Computed values

clinoenstatite-type MgGeO3, under 1.5 GPa pressure; PBE; lattice parameter a 9.704 angstrom; length of lattice vector b 9.032 angstrom; c 5.223 angstrom; D_calc 4.282 g/cc; mean nearest-neighbour distance 1.827 angstrom; distance from magnesium to the closest atom in its first coordination shell 2.036 angstrom; vs experimental value: MgGeO3 (high clinopyroxene, C2/c): a = 9.59, b = 8.923, c = 5.155 Å (40 K, X-ray powder diffraction, on the paper's own axes); MgGeO3 (ilmenite, R-3) at ambient pressure: density 4.97 g/cm³
InP (P63mc), on the lattice of InAs; PBEsol+D3(BJ); lowest optical phonon frequency at Γ (imaginary shown as negative) 56.41 cm-1
SrMgGe (F-43m), same cell size and shape as CaMgGe; vdW-DF-cx; average electron effective mass 0.34 m_e
B2 CoGa (Pm-3m), +3% biaxial strain in the (110) plane; PBEsol; DOS near EF (about ±0.2 eV) 0.611 states/eV per atom; mean Fermi velocity ⟨vF⟩ 2.767 10⁵ m/s; E_strain 20.61 meV atom⁻¹; average in-plane normal stress (+ tensile, − compressive) 8.836 GPa
TaWTe8 (P422), uniaxial strain ε = -1.5% along [001]; r²SCAN; DOS near EF (about ±0.2 eV) 0.324 states/eV per atom
GdPtHgCd (F-43m), uniaxial strain ε = +2.4% along [111]; PBE; cell volume per atom 21.9 A^3/atom
WMoSi2C4 (P3m1); PBEsol; DOS near EF (about ±0.2 eV) 0.395 states/eV per atom
GaAlSe3 (R-3c); PBEsol; D_calc 5.165 g/cc; mean nearest-neighbour distance 2.395 angstrom; lattice parameter a 6.475 angstrom; c 17.73 angstrom; average distance from the Se site to its 3 nearest neighbors 2.479 angstrom
LiAsSe2 (P4/mmm); PBE; mean Fermi velocity ⟨vF⟩ 3.486 10⁵ m/s
TiTaRu2 (P4/mmm), uniaxial strain ε = -1% along [001]; SevenNet-l3i5 (machine-learned potential); E_strain 0.451 meV atom⁻¹; longitudinal stress in uniaxial tension (+) or compression (−) -0.989 GPa
HfO2 (P42/nmc), under biaxial strain of +2% in the (001) plane, other dimensions fixed; PBE; lowest optical phonon frequency at Γ (imaginary shown as negative) -75.79 cm-1; direction-averaged optical dielectric constant 5.040; directionally averaged long-wavelength refractive index 2.245; birefringence Δn (ne − no) -0.165; vs experimental value: unstrained HfO2 (phase not stated): electronic permittivity 4 (refractive index squared), refractive index 2.122 (at 589 nm)
CoAl (P213), (111) in-plane biaxial strain of +3%; PET-MAD-S 1.6 (machine-learned potential); cell volume per atom 12.3 A^3/atom
Hg3Sb2 (Pn-3m); LDA (remark: doubtful); DOS near EF (about ±0.2 eV) 0.427 states/eV per atom
RuNiCu4Al6 (P2/m); SevenNet-0 (machine-learned potential); lowest optical phonon frequency at Γ (imaginary shown as negative) -64.33 cm-1
Li2NbBiO6 (R3); SevenNet-0 (machine-learned potential); lowest optical phonon frequency at Γ (imaginary shown as negative) 99.81 cm-1
cubic BaTiO3 (Pm-3m), uniaxial strain ε = -0.8% along [110]; SevenNet-l3i5 (machine-learned potential) (remark: without LO-TO splitting); highest phonon wavenumber at q = 0 (without LO–TO splitting) 462 cm-1; vs experimental value: unstrained BaTiO3 (P4mm): highest zone-centre phonon 519 cm⁻¹ (polycrystal, Raman)
Sc2TiAlO6 (P4/mmm); r²SCAN; D_calc 4.210 g/cc; mean nearest-neighbour distance 1.993 angstrom; lattice parameter a 5.242 angstrom; c 3.743 angstrom; average distance from the Sc site to its 12 nearest neighbors 2.630 angstrom
BiSbO4 (I41/a); PET-OMAD-S (machine-learned potential) (remark: without LO-TO splitting); highest phonon wavenumber at q = 0 (without LO–TO splitting) 670 cm-1; vs experimental value: BiSbO4 (C2/c): highest zone-centre phonon 783 cm⁻¹ (powder, Raman)
AuTlO2 (P63/mmc); PBEsol (remark: doubtful); DOS near EF (about ±0.2 eV) 0.297 states/eV per atom
MoW2Se9 (Cmmm); PET-MAD-S 1.6 (machine-learned potential); bulk modulus K 65 GPa
Sr2TiZrO6 (P4/mmm), same cell size and shape as Sr2HfZrO6; PBE (remark: doubtful); average electron effective mass 0.74 m_e
SnSSe, nanosheet, +4.8% in-plane biaxial strain; MACE-MPA-0 (machine-learned potential) (remark: without LO-TO splitting); highest phonon wavenumber at q = 0 (without LO–TO splitting) 260 cm-1
YSc2Ga2N5 (Imm2), uniaxial strain ε = -0.8% along [001]; r²SCAN+D3(BJ); calculated minimum vertical band gap 1.467 eV
LiNbO3-type ZnGeO3 (R3c), (0001) in-plane biaxial strain of -1%; rigid-ion Morse (force field); E_strain 2.893 meV atom⁻¹; average in-plane normal stress (+ tensile, − compressive) -4.964 GPa